Calculated properties

TiOs₂Sn in Fm-3m was studied in rSCAN (remark: doubtful: the gap is so narrow that the bands may be crossed or inverted), where its theoretical smallest direct gap equals 0.796 eV.
Mg₄Cd₂Te₅Se in P1 was studied in DFT (PBEsol), where its volume equals 32 Å³/atom.
Within DFT (r2SCAN), TiTa₂Ru₅Al₂ in P4/mmm (remark: doubtful) is found to have a resistivity from phonons at 300 K (along c) of 106.5 μΩ cm.
Ag2S3Mo3O16 in C2 was studied in DFT (PBEsol) (remark: doubtful), where its hole mass (harmonic mean over directions) equals 4.143 m_e.
SiSb₂S₄ in R-3m was studied in r2SCAN+rVV10, where its theoretical smallest direct gap equals 0.435 eV.
Within DFT (PBEsol), cadmium metastannate in Cmcm is found to have a theoretical smallest direct gap of 0.807 eV. When CdSnO3 (Pnma) is measured, the optical gap is 3.0 eV (at an unstated temperature).
Sr2Mg2Pt2Si3Ge in C2 was studied in HSE03, where its volume equals 20 Å³/atom.
Within PET-OMAD-S (machine-learned potential), Hf₂ZrTaSi₂ in Fmm2 is found to have a formation energy of -0.8 eV/atom.
ordered Cd₀.₅Hg₀.₅PbS₀.₅Te₁.₅ in Pm was studied in hybrid DFT (HSE06), where its highest zone-centre vibration of the computed cell equals 260.0 cm⁻¹.
Within hybrid DFT (HSE06), Hg2Zn2STe3 in Pm (at 4 GPa) is found to have a theoretical smallest direct gap of 0.390 eV.
Within DFT (r2SCAN), ordered SnS₁.₅Se₀.₅ in Ima2 ((001) plane strained biaxially by -3%) is found to have a lowest optical phonon at the zone centre (negative if imaginary) of 57.84 cm⁻¹, a mean lattice thermal conductivity at 300 K of 6.024 W/(m K) and a mean lattice thermal conductivity at 300 K with a single isotope of each element of 6.120 W/(m K).
Within MS-B86bl, Pt₄Au in I4/m is found to have a density of states within about 0.4 eV of the Fermi level of 1.232 states/eV per atom.
Ge₃N₂ in R-3m was studied in OFR2, where its density of states within about 0.2 eV of the Fermi level equals 0.273 states/eV per atom.
HfCd in P4/nmm was studied in PET-OMAD-S (machine-learned potential), where its bulk modulus equals 83 GPa.
ordered Cd₀.₂Zn₀.₈Se₀.₈Te₀.₂ in R3m (external pressure of 2 GPa) was studied in DFT (PBEsol) (remark: without LO-TO splitting), where its highest zone-center phonon frequency equals 238 cm-1.
Within TM, VCrB₄ in Pmmm (remark: doubtful) is found to have a volume of 8 Å³/atom.